[DFT-PBEsol] TiZrSi2 (space group Pmn2_1, orthorhombic): intrinsic resistivity at 300 K = 21.2 μΩ·cm
[DFT-PBEsol] Ni2CaSi (space group R-3m, rhombohedral): atomic volume = 16.5 Å³ per atom [observed: Ni2CaSi (P63/mmc): volume = 17.16 Å³/atom (diffraction)]